Computed values

Ga<sub>3</sub>Al<sub>3</sub>As<sub>5</sub>Sb (No. 156) was studied in PET-OMat-S (machine-learned potential), where its elastic constant C44 equals 30.42 GPa.

LaBa<sub>2</sub>Cu<sub>3</sub>O<sub>7</sub> (No. 47) was studied in DFT (PBEsol), where its volume equals 13.6 Å³/atom.

Si<sub>5</sub>C<sub>7</sub> (No. 8) (-1% (010) biaxial strain) was studied in SevenNet-l3i5 (machine-learned potential), where its energy relative to the unstrained cell equals 1.544 meV/atom and its mean in-plane stress, positive in tension equals -2.334 GPa.

ZrTa2N3 (C2/m) was studied in optB88-vdW, where its density of states within about 0.4 eV of the Fermi level equals 0.389 states/eV per atom.

AuMn<sub>2</sub>CoO<sub>4</sub> (No. 47) was studied in DFT-LDA, where its volume equals 10.2 Å³/atom.

RuCo<sub>3</sub>Si<sub>8</sub> (No. 12) (pressure: 6 GPa) was studied in DFT (PBEsol), where its volume equals 12.7 Å³/atom.

Within DFT (PBEsol), LiGaGe (P63mc) (+2% biaxial strain in the (0001) plane) is found to have a volume of 17.8 Å³/atom. In experiments on unstrained LiGaGe (P63mc), the volume is 17.07 Å³/atom (diffraction).

Within AM05, MnCoTe2 (Pmma) (-1% biaxial strain in the (001) plane) is found to have a calculated band gap of 0.00 eV.

Within HSE06 hybrid DFT, ordered Ge<sub>0.125</sub>Si<sub>0.875</sub> (No. 6) is found to have a calculated band gap of 0.94 eV.

Within PET-OMat-S (machine-learned potential), ordered In<sub>0.25</sub>Ga<sub>0.5</sub>Al<sub>0.25</sub>Sb (No. 8) (pressure: 1.5 GPa) is found to have a volume of 30.6 Å³/atom.

Within PET-MAD-S 1.6 (machine-learned potential), Ba2TiSnO6 (P4/mmm) is found to have a volume of 13.5 Å³/atom.

Ti<sub>5</sub>CN<sub>4</sub> (No. 166) was studied in DFT (PBEsol), where its density of states within about 0.2 eV of the Fermi level equals 0.379 states/eV per atom.

Within DFT (PBE), CaZrPd<sub>6</sub>B (No. 99) (remark: doubtful: it includes the strain energy of another functional's geometry) is found to have an energy of formation of -0.63 eV/atom.

VTaNb2N4 (P3m1) (P3m1 order with 9% unlike pairs) was studied in PET-OMat-S (machine-learned potential), where its volume equals 10.5 Å³/atom.

Within DFT (PBEsol), ordered LiTa<sub>0.5</sub>Nb<sub>0.5</sub>O<sub>3</sub> (No. 38) is found to have a lattice constant a of 5.628 Å, a lattice constant b of 6.562 Å, a lattice constant c of 7.539 Å, a density of 4.577 g/cm³ and a mean distance to the nearest neighbour of 1.897 Å.

Within DFT (PBEsol), LaNi<sub>2</sub>Ge<sub>2</sub> (No. 139) is found to have a lattice constant a of 4.158 Å, a lattice constant c of 9.764 Å, a density of 7.899 g/cm³ and a mean distance to the nearest neighbour of 2.532 Å. Experimentally, it has a = 4.187, c = 9.918 Å (CeAl2Ga2 type).

Within r2SCAN meta-GGA, LuPb<sub>2</sub>TaO<sub>6</sub> (No. 123) is found to have a volume of 14.3 Å³/atom.

CdHgTe2 (P3m1) (+1% uniaxial strain along [11-20], other dimensions held) was studied in DFT (PBE) (remark: without LO-TO splitting), where its top optical phonon equals 131 cm-1.

Ta<sub>4</sub>CN<sub>3</sub> (No. 164) was studied in MACE-MPA-0 (machine-learned potential), where its energy of formation equals -0.90 eV/atom.

Within vdW-DF-cx, LaYAl<sub>2</sub>O<sub>6</sub> (No. 155) ([11-20] axis strained uniaxially by +1.2%) (remark: doubtful: the cells may differ in a second way, such as a distortion that only some of them made, so their differences needn't come from the stated change) is found to have a mean electron mass of 1.02 m_e.

Within SevenNet-l3i5 (machine-learned potential), CuGaSiO4 (Cc) (remark: doubtful: it relaxed to a cell whose proportions differ from the given one's by over 8%) is found to have an energy of formation of -1.75 eV/atom.

Sc5Al3N8 (R-3m) (at 8 GPa) was studied in r2SCAN+rVV10, where its mean electron mass equals 0.34 m_e.

Ba<sub>2</sub>SrTi<sub>3</sub>O<sub>9</sub> (No. 8) (+1% (001) biaxial strain) was studied in PBE+U, where its volume equals 13.1 Å³/atom.

ordered GeS<sub>0.5</sub>Te<sub>0.5</sub> (No. 8) was studied in HSE06@PBE, where its calculated band gap equals 0.80 eV.

ScHf<sub>3</sub>Al<sub>12</sub> (No. 99) was studied in DFT (PBE), where its energy of formation equals -0.41 eV/atom.

PbGeS<sub>2</sub> (No. 26) ([100] axis strained uniaxially by -1%) was studied in optB88-vdW, where its mean electron mass equals 0.62 m_e.

Be3In (P-6m2) was studied in PET-OMAD-S (machine-learned potential), where its lowest optical phonon at the zone centre (negative if imaginary) equals 84.77 cm⁻¹.

Zr2Cr6Fe11 (R-3m) was studied in DFT (PBE), where its largest spin moment on one atom equals 1.930 μB.

Within r2SCAN meta-GGA, Tl<sub>4</sub>PbTe<sub>3</sub> (No. 140) (+0.75% (001) biaxial strain) is found to have a strain normal to the (001) plane of -0.632 %.

Within PW91, ordered CrW<sub>0.5</sub>Mo<sub>0.5</sub>N<sub>2</sub> (No. 156) is found to have a calculated band gap of 0.00 eV.

Cu<sub>3</sub>Al<sub>5</sub> (No. 6) ([100] axis strained uniaxially by +2%) was studied in DFT (PBE), where its density of states within about 0.2 eV of the Fermi level equals 0.316 states/eV per atom and its uniaxial stress, positive in tension equals 2.316 GPa.

Within r2SCAN meta-GGA, ordered Ba<sub>0.5</sub>Sr<sub>0.5</sub>ZrO<sub>3</sub> (No. 123) is found to have a calculated smallest direct gap of 4.076 eV.